wurtzite AlP; PET-OMat-S (machine-learned potential); volume: 20.9 Å³/atom
beta-Sn in I41/amd; PET-OMAD-S (machine-learned potential); volume: 26.8 Å³/atom [lab value: volume 27.05 Å³/atom (diffraction)]
ScAuGe in F-43m; PET-OMat-S+D3(BJ) (machine-learned potential); volume: 20.0 Å³/atom [lab value: ScAuGe (P63mc): volume 18.34 Å³/atom (diffraction)]
NaTl-type LiAl; BLYP; volume: 16.8 Å³/atom
Zn2SeTe in R3m; GGA-PBEsol; volume: 25.2 Å³/atom
Mo3Ag in Pm-3n; BLYP; volume: 16.8 Å³/atom
TiRu in R-3m; TPSS; volume: 14.4 Å³/atom [lab value: TiRu (Pm-3m): volume 14.42 Å³/atom (diffraction)]
hexagonal Li3P; GGA-PBEsol (remark: doubtful); volume: 14.3 Å³/atom [lab value: volume 14.63 Å³/atom (167 K, diffraction)]
CsO in Immm; r2SCAN meta-GGA; volume: 26.4 Å³/atom [lab value: volume 26.11 Å³/atom (diffraction)]
δ-Al3Ni2 in P-3m1, under uniaxial strain of +3% in the [0001] direction; GGA-PBEsol; volume: 13.7 Å³/atom
fluorite-type AuIn2; WC; volume: 23.7 Å³/atom [lab value: volume 22.91 Å³/atom (diffraction)]
LiAgGe in P63/mmc; GGA-PBEsol; volume: 16.4 Å³/atom
YPd2Si2 in I4/mmm; r2SCAN meta-GGA; volume: 17.0 Å³/atom
rutile SnO2 in P42/mnm, under 12 GPa pressure; SevenNet-l3i5+D3(BJ) (machine-learned potential); volume: 11.7 Å³/atom [lab value: SnO2 (P42/mnm) at ambient pressure: volume 11.92 Å³/atom (diffraction)]
Ag3Pt in Pm-3m; LAK; volume: 18.3 Å³/atom
BaCO3 in R3m; r2SCAN meta-GGA; volume: 14.9 Å³/atom [lab value: BaCO3 (Pnma): volume 15.19 Å³/atom (diffraction)]
LaRh2B2C in I4/mmm; MACE-MPA-0 (machine-learned potential); volume: 13.1 Å³/atom
Ba2CuO2Cl in R-3m, +0.5% uniaxial strain along [0001]; GGA-PBEsol; volume: 24.3 Å³/atom [lab value: unstrained Ba2CuO2Cl (R-3m): volume 24.99 Å³/atom (diffraction)]
NaBiS2 in R-3m; revTPSS; volume: 23.9 Å³/atom
CsCl-type RhIn in Pm-3m; GGA-PBE; volume: 17.0 Å³/atom [lab value: volume 16.32 Å³/atom (diffraction)]
ZrTiN in P4/nmm; GGA-PBEsol; volume: 13.6 Å³/atom
NiRhAl2 in P4/mmm; PET-OMAD-S (machine-learned potential); volume: 12.5 Å³/atom
RbLaO2 in R-3m; PET-OMAD-S (machine-learned potential); volume: 19.2 Å³/atom [lab value: volume 19.82 Å³/atom (diffraction)]
gamma-TiAl, under 4 GPa pressure; EAM (force field); volume: 16.3 Å³/atom